First-principles data

Dy₃IrPt₂Sn₃ [P6̄2m] by r²SCAN → V/N 21.3 A^3/atom
Tl(AsF6)F2 [P1] by r²SCAN+rVV10 → V/N 16.0 A^3/atom
ScNiB₄ [Cmmm] by GGA-PBE → V/N 8.8 A^3/atom [lab value: ScNiB4 (Pbam): volume 8.84 Å³/atom (diffraction)]
MgSc₂O₄ [Fd3̄m] by r²SCAN → V/N 11.9 A^3/atom
SrIr2B2 [I4/mmm] by GGA-PBE → V/N 16.5 A^3/atom [lab value: SrIr2B2 (Fddd): volume 15.19 Å³/atom (diffraction)]
KLiO [Cmce] by r²SCAN+rVV10 → V/N 14.2 A^3/atom
Be2TeSe [P-4m2] by HSE06+D3 → V/N 18.8 A^3/atom
BePdF4 [C2/c] by r²SCAN → V/N 13.0 A^3/atom
K3SbS4 [Cmc21] by r²SCAN+rVV10 → V/N 28.4 A^3/atom [lab value: volume 29.12 Å³/atom (diffraction)]
double perovskite Ba₂ScNbO₆ by r²SCAN → V/N 14.0 A^3/atom
Rh₂In₂Sn [Immm] by r²SCAN → V/N 19.2 A^3/atom
ThPt₂Ge₂ [I4/mmm] by r²SCAN+rVV10 → V/N 19.0 A^3/atom
Th [Pm3̄n] by GGA-PBE → V/N 32.8 A^3/atom [lab value: Th (Fm-3m): volume 32.86 Å³/atom (diffraction)]
KPbBr₃ [R3̄] by r²SCAN+rVV10 → V/N 37.9 A^3/atom
ThO(TeO3) [P21/c] by r²SCAN+D4 → V/N 15.3 A^3/atom
FrSbO₃ [R3̄] by HSE06+D3 → V/N 20.6 A^3/atom
Cs₄GeO₄ [C2/c] by B3LYP → V/N 25.8 A^3/atom
CaSiSe3 [C2/c] by r²SCAN+rVV10 → V/N 26.1 A^3/atom
GaCl [C2/m] by HSE06+D3 → V/N 26.6 A^3/atom
Cs2SrF4 [I4/mmm] by r²SCAN+rVV10 → V/N 23.4 A^3/atom
La₈Ni₄Zn₂Sn₂H [I4̄2m], no spin by r²SCAN → V/N 24.9 A^3/atom
LuAc₂Mg [Fm3̄m] by r²SCAN → V/N 35.7 A^3/atom
BIBO (BiB₃O₆) by r²SCAN → V/N 11.4 A^3/atom [lab value: volume 11.13 Å³/atom (diffraction)]
UPoO [P4/nmm] by r²SCAN → V/N 24.7 A^3/atom